First-principles data

PET-MAD-S 1.6 (machine-learned potential) predicts that CaHgF4 (P4/mmm, tetragonal) (1/1 superlattice) has a cell volume per atom of 13.9 Å³/atom. EAM (force field) gives Zr2Co2Ni (Immm) a cell volume per atom of 15.1 Å³/atom. HSE06 hybrid DFT gives GaAl3N2As2 (Cmm2, orthorhombic) a cell volume per atom of 15.8 Å³/atom. r²SCAN+D4 gives Sr3P2 (C2/m, monoclinic) a cell volume per atom of 32.4 Å³/atom. r²SCAN+D3(BJ) gives CrSiTe3 (R-3, rhombohedral) a cell volume per atom of 27.7 Å³/atom. DFT-LDA gives Ta2Nb3 (Fmmm) a cell volume per atom of 17.4 Å³/atom. r²SCAN+SOC gives Nb3Si5As (C2, monoclinic) a cell volume per atom of 14.8 Å³/atom. rev-vdW-DF2 gives NbAs (I41md, tetragonal) a cell volume per atom of 17.5 Å³/atom. Measurements on it find a volume of 17.39 Å³/atom (diffraction). DFT (PBEsol) predicts that MgYPdSi2 (F222, orthorhombic) has a cell volume per atom of 17.4 Å³/atom. rVV10 predicts that Ge3S5Se (Cm, monoclinic) has a cell volume per atom of 21.0 Å³/atom. r²SCAN+SOC gives MoCu (P63/mmc) a cell volume per atom of 15.1 Å³/atom. DFT (PBEsol) predicts that zircon-type CaCrO4 (pressure: 5 GPa) has a cell volume per atom of 12.8 Å³/atom. Measurements on CaCrO4 (I41/amd) at ambient pressure find a volume of 13.89 Å³/atom (diffraction). optPBE-vdW predicts that SnTe (R-3m, rhombohedral) ((0001) biaxial strain, ε = -0.75%) has a cell volume per atom of 35.9 Å³/atom. As measured, unstrained SnTe (Fm-3m) has a volume of 31.45 Å³/atom (diffraction). DFT (PBEsol) predicts that BeZnSeTe (Pmm2, orthorhombic) (+1% strain applied along the [001] axis) has a cell volume per atom of 22.2 Å³/atom. DFT (PBEsol) gives Zn4S3Te (R3m, rhombohedral) a cell volume per atom of 21.2 Å³/atom. r2SCAN meta-GGA gives SrCaS2 (R-3m, rhombohedral) a cell volume per atom of 25.4 Å³/atom. r2SCAN meta-GGA gives MgP (I4/mmm, tetragonal) a cell volume per atom of 24.1 Å³/atom. SOGGA predicts that Ti3MoNi2 (P4/mmm, tetragonal) has a cell volume per atom of 13.8 Å³/atom. r2SCAN meta-GGA gives Sc2CF2 (P-3m1, trigonal) a cell volume per atom of 12.6 Å³/atom. r2SCAN meta-GGA predicts that ZrAg4 (I4/m, tetragonal) has a cell volume per atom of 18.0 Å³/atom. r2SCAN meta-GGA gives Mn3Co (Pm-3m, cubic) (remark: doubtful: a missing or small moment may come from starting with too little spin, or none) a cell volume per atom of 10.3 Å³/atom. r²SCAN+SOC gives LaHfN2 (R-3m, rhombohedral) a cell volume per atom of 14.3 Å³/atom. DFT (PBEsol) predicts that Ag2GeSiS4 (Fmm2, orthorhombic) has a cell volume per atom of 20.7 Å³/atom. r2SCAN meta-GGA gives pyrite-type GeN2 (Pa-3) (at 10 GPa) a cell volume per atom of 8.2 Å³/atom. rev-vdW-DF2 predicts that HfS2 (R-3m) (+1% uniaxial strain along [0001]) has a cell volume per atom of 22.9 Å³/atom. MACE-MPA-0 (machine-learned potential) predicts that HfMnAu4 (P4/mmm) (at 8 GPa) has a cell volume per atom of 17.1 Å³/atom. BEEF-vdW predicts that MoTiSiGe3 (C2, monoclinic) ((010) biaxial strain, ε = -2.25%) has a cell volume per atom of 14.9 Å³/atom. SCAN gives FeB (P-6m2, hexagonal) a cell volume per atom of 8.0 Å³/atom. Experimentally, FeB (Pnma) has a volume of 8.23 Å³/atom (300 K, diffraction). HSE06+D3(BJ) predicts that ZrW2S6 (C2/m, monoclinic) has a cell volume per atom of 18.5 Å³/atom. PET-OMat-S (machine-learned potential) predicts that AgCuGa (Cc, monoclinic) has a cell volume per atom of 15.2 Å³/atom. DFT-LDA predicts that TiSnPtS6 (R3, rhombohedral) has a cell volume per atom of 19.5 Å³/atom. MACE-MPA-0 (machine-learned potential) predicts that CaHfGeO5 (C2/c, monoclinic) ((001) biaxial strain, ε = +3%) has a cell volume per atom of 14.2 Å³/atom.